Computed values

1. Co4IrSi10 [#12]: MACE-MPA-0 (machine-learned potential) shear modulus (VRH average) 54.05 GPa, aggregate Young's modulus Y (VRH) 147.3 GPa
2. GaP (gallium phosphide), on the lattice of GaAs: PBE+D3(BJ) shear modulus (VRH average) 45.41 GPa, aggregate Young's modulus Y (VRH) 101.4 GPa, C11 90.39 GPa, C12 20.99 GPa, C44 54.37 GPa; vs experiment: unstrained GaP (F-43m): shear modulus 56 GPa (polycrystal, 298 K), C44 70 GPa; unstrained GaP (cubic, F-43m): C11 140.5 GPa, C12 62.5 GPa (single crystal); unstrained GaP (zincblende, F-43m): Young's modulus 142.9 GPa (isotropic polycrystal average)
3. zinc-blende SiGe: PET-OMAD-S (machine-learned potential) shear modulus (VRH average) 46.46 GPa, aggregate Young's modulus Y (VRH) 116.0 GPa, C11 121.0 GPa, C12 54.42 GPa, C44 58.06 GPa
4. Na5Sb5P6H2 [Cm]: PET-OMat-S (machine-learned potential) shear modulus (VRH average) 12.12 GPa, aggregate Young's modulus Y (VRH) 30.60 GPa, Voigt-Reuss-Hill Poisson ratio ν_VRH 0.262, longitudinal acoustic velocity (polycrystalline average) 3.257 km/s, transverse sound velocity vt of the polycrystalline aggregate 1.849 km/s, ΘD (elastic) 213.0 K
5. Ca2FeO2Cl2 [#139]: MACE-MPA-0 (machine-learned potential) shear modulus (VRH average) 28.15 GPa, aggregate Young's modulus Y (VRH) 75.35 GPa, C11 128.8 GPa, C12 83.39 GPa, C13 47.29 GPa, C33 102.4 GPa
6. HfZrTiN3 [P3m1]: PET-MAD-S 1.6 (machine-learned potential) shear modulus (VRH average) 140.2 GPa, aggregate Young's modulus Y (VRH) 347.2 GPa, C11 390.1 GPa, C12 111.1 GPa, C13 153.4 GPa, C33 371.2 GPa
7. Co2PtNi9 [#123]: PET-OMat-S (machine-learned potential) shear modulus (VRH average) 91.79 GPa, aggregate Young's modulus Y (VRH) 238.4 GPa, C11 273.5 GPa, C12 157.0 GPa, C13 161.1 GPa, C33 272.3 GPa
8. NaGe3 [#221]: PET-OMAD-S (machine-learned potential) shear modulus (VRH average) 19.81 GPa, aggregate Young's modulus Y (VRH) 52.78 GPa, C11 76.07 GPa, C12 40.64 GPa, C44 21.34 GPa, Voigt-Reuss-Hill Poisson ratio ν_VRH 0.332